Calculated properties

- CrTaTe4 (P2/m), +2% uniaxial strain along [010]: DFT (LDA) calculated bandgap energy 0.0 eV
- InAlO3 (R3m), -1.5% biaxial strain in the (10-10) plane: MACE-MPA-0 (machine-learned potential) lowest zone-center optical phonon frequency (negative if imaginary) 178.8 cm⁻¹
- AlB3Sb4 (P-43m): PET-OMAD-S (machine-learned potential) volume 21 A^3/atom
- Ni3Ag3Sn2 (Pm), +3% biaxial strain in the (001) plane: DFT (LDA) calculated bandgap energy 0.0 eV
- TiSi (Cmmm): AM05 density of states within about 0.2 eV of the Fermi energy 0.585 states/eV per atom, mean magnitude of the group velocity on the Fermi surface 4.362 10⁵ m/s
- β-SiC: PET-OMAD-S (machine-learned potential) arithmetic mean of the Voigt and Reuss shear moduli 173.5 GPa, aggregate Young's modulus Y (VRH) 409.3 GPa, relative energy vs. the P63mc polymorph -1.54 meV per atom, Poisson's ratio (Voigt–Reuss–Hill average) 0.179, theoretical Vickers hardness (Hv, empirical model) 26.20 GPa, longitudinal sound velocity vl (polycrystalline) 11.75 km/s; vs experiment: shear modulus 168 GPa (β, ZnS type), Young's modulus 420 GPa (β), Poisson's ratio 0.168 (experimental value quoted in Table 1 for the B3 phase), Knoop hardness 2540 kgf/mm², or 24.91 GPa (beta, CVD, 500 g load), longitudinal speed of sound 11.2 km/s (cubic)
- Li2Ca2Mg2O5 (P-3m1): DFT-PBE (remark: doubtful) directionally averaged hole effective mass (harmonic mean) 0.996 mₑ
- In2GaAs3 (Imm2): DFT (LDA) bulk modulus K 64 GPa
- PdAuAgIn (F-43m), +1.5% biaxial strain in the (111) plane: DFT-PBE density of states within about 0.2 eV of the Fermi energy 0.312 states/eV per atom, mean magnitude of the group velocity on the Fermi surface 11.87 10⁵ m/s
- AsGa3N2Sb2 (Cm): SCAN (remark: doubtful: it includes the strain energy of another functional's geometry) E_f 0.0 eV per atom
- Na2CdSiO4 (C2221): LAK (remark: doubtful) directionally averaged hole effective mass (harmonic mean) 3.216 mₑ
- CuAl2 (Fm-3m), on the lattice of PtAl2: PET-MAD-S 1.6 (machine-learned potential) arithmetic mean of the Voigt and Reuss shear moduli 54.37 GPa, aggregate Young's modulus Y (VRH) 132.0 GPa, C11 130.9 GPa, C12 49.70 GPa, C44 66.13 GPa, Poisson's ratio (Voigt–Reuss–Hill average) 0.213; vs experiment: unstrained CuAl2 (I4/mcm): shear modulus 41.4 GPa (4.2 K, ultrasonic pulse-echo), Poisson's ratio 0.34; unstrained CuAl2 (body-centred tetragonal, I4/mcm): Young's modulus 105 GPa
- C14 Laves phase TiFe2 (P63/mmc), -0.8% biaxial strain in the (0001) plane: RPBE (remark: doubtful) volume 13 A^3/atom; vs experiment: unstrained TiFe2 (P63/mmc): volume 12.89 Å³/atom (diffraction)
- IrRhCo2 (Cm), +1% uniaxial strain along [010]: WC density of states within about 0.2 eV of the Fermi energy 1.436 states/eV per atom, mean magnitude of the group velocity on the Fermi surface 3.073 10⁵ m/s, spin polarization near the Fermi level -6.17 %, maximum spin magnetic moment on a single atom 1.206 Bohr magnetons
- Fe4N (Pm-3m): DFT-PBEsol density of states within about 0.2 eV of the Fermi energy 1.208 states/eV per atom, spin polarization near the Fermi level -35.67 %, arithmetic mean of the Voigt and Reuss shear moduli 63.79 GPa, aggregate Young's modulus Y (VRH) 169.2 GPa, C12 101.8 GPa, C44 50.22 GPa; vs experiment: Young's modulus 159 GPa (powder, nanoindentation)
- CoCrGe2 (P21): PET-OMat-S (machine-learned potential) volume 13 A^3/atom
- Co3Cu2 (C2/m): AM05 volume 11 A^3/atom
- Ni2ZnGe (Fm-3m): PET-OMat-S (machine-learned potential) volume 12 A^3/atom
- In2B4Sb3P3 (Amm2): PBE+D3(BJ) volume 20 A^3/atom
- CsLiCu2Br6 (I-4m2), at 1.5 GPa: PET-OMat-S (machine-learned potential) volume 28 A^3/atom
- CsPbSnI5 (Fmmm): DFT (LDA) bulk modulus K 20 GPa
- Y3TlZnP4 (P-43m), +1.6% uniaxial strain along [111], other dimensions held: DFT-PBE directionally averaged hole effective mass (harmonic mean) 0.840 mₑ, strain energy 1.046 meV per atom, uniaxial stress σ (positive in tension) 0.802 GPa
- bcc Au: DFT (LDA) volume 17 A^3/atom; vs experiment: Au (Fm-3m): volume 16.96 Å³/atom (diffraction)
- MgZn3O4 (P3m1), at 6 GPa: MACE-MPA-0+D3(BJ) (machine-learned potential) volume 12 A^3/atom